Simulation summary

| Formula | Space group | Method | Result | lab value |
|---|---|---|---|---|
| intermetallic BaPt2Ga | R-3m | r2SCAN meta-GGA | bulk resistivity times mean free path along the axis where the product is largest 50.3 ×10⁻¹⁶ Ω m² | - |
| Na2SrGeS4 | R3c | r2SCAN meta-GGA | Vzz at the Sr nucleus 2.50 ×10²¹ V/m²; EFG asymmetry parameter η at the Sr site 0.30; modulus of the strontium nuclear quadrupole coupling e²Qq/h 18.4 MHz; maximum strontium nuclear quadrupole resonance (NQR) frequency 3.05 MHz; Vzz at the Ge nucleus -1.87 ×10²¹ V/m²; EFG asymmetry parameter η at the Ge site 0.38 | - |
| Ba3SrNb2O9 (barium strontium niobium oxide) | P6_3/mmc | r2SCAN meta-GGA | volume per atom 17 Å³ per atom | volume 16.33 Å³/atom (diffraction) |
| Br2 O1 Pa1 | R3m | r2SCAN+rVV10 | imaginary part of the interband dielectric function at 3 eV 0.52; imaginary part of the interband dielectric function at 5 eV 3.2 | - |
| intermetallic Mg3Ir | P6_3cm | r2SCAN meta-GGA | number of 5d electrons per iridium atom in filled states 8.9; occupied Ir 5d band centre relative to EF -2.24 eV | - |
| Ba3SnS4 (barium tin sulfide) | Pmm2 | r2SCAN+rVV10 | modulus of rigidity 16.0 GPa; E-modulus 42.0 GPa; Poisson's ratio ν 0.32; mass per unit volume 4.45 g/cm³; bulk modulus B 35.9 GPa; universal anisotropy index (5G_V/GR + KV/KR − 6) 3.9 | - |
| F1 Ge1 La1 Mg1 | P4/nmm | r2SCAN meta-GGA | effective hole mass parallel to the ab plane 0.28 m_0; mh* (∥ c) 7.0 m_0 | - |
| ZrRh2Zn | P4/mmm | r2SCAN meta-GGA | optical absorption per unit volume of a small spherical particle in water between 400 and 700 nm 8.9 μm²/μm³; optical absorption per unit volume of a small spherical particle in water between 700 and 1350 nm 2.7 μm²/μm³ | - |
| Sc2MgPd4In | P4/mmm | r2SCAN meta-GGA | L* value 70; CIELAB a* (+ red, − green) 1; b* value 7; chroma in the CIE L*a*b* colour space 7 | - |
| KLiCdSe2 (potassium lithium cadmium selenide) | P3m1 | r2SCAN meta-GGA | r2SCAN band gap before spin-orbit correction 1.64 eV | - |
| Fr2RbFeF6 | Fm-3m | HSE06 hybrid DFT | theoretical direct band gap 6.38 eV; bandgap calculated with spin–orbit coupling (SOC) 5.26 eV | - |
| MnGa2AlSe6 (manganese gallium aluminum selenide) | C2/c | r2SCAN meta-GGA | number of 3d electrons per manganese atom in filled states 5.3; occupied Mn 3d band centre relative to EF -3.42 eV; number of 4s electrons per gallium atom in filled states 1.0; occupied Ga 4s band centre relative to EF -7.73 eV; number of 4p electrons per gallium atom in filled states 1.7; number of 3p electrons per aluminum atom in filled states 1.8 | - |
| intermetallic SrAu4In4 | P4_2/nmc | r2SCAN meta-GGA | number of 5d electrons per gold atom in filled states 9.6; occupied Au 5d band centre relative to EF -4.93 eV; number of 5s electrons per indium atom in filled states 1.3; occupied In 5s band centre relative to EF -5.63 eV; number of 5p electrons per indium atom in filled states 2.3; occupied In 5p band centre relative to EF -3.34 eV | - |
| BiCu3Se4 | Pmn21 | r2SCAN meta-GGA | average QTAIM charge of Bi 1.03 e; average QTAIM charge of Cu 0.46 e; average QTAIM charge of Se -0.60 e | - |
| Rb2Ag(CO3)2 | C2/m | r2SCAN meta-GGA | Vzz at the Rb nucleus 2.66 ×10²¹ V/m²; EFG asymmetry parameter η at the Rb site 0.93; modulus of the rubidium nuclear quadrupole coupling e²Qq/h 8.60 MHz; maximum rubidium nuclear quadrupole resonance (NQR) frequency 4.88 MHz; Vzz at the Ag nucleus 7.48 ×10²¹ V/m²; EFG asymmetry parameter η at the Ag site 0.27 | - |
| Mg2ZnF6 (magnesium zinc fluoride) | Pnnm | r2SCAN meta-GGA | B0 71 GPa | - |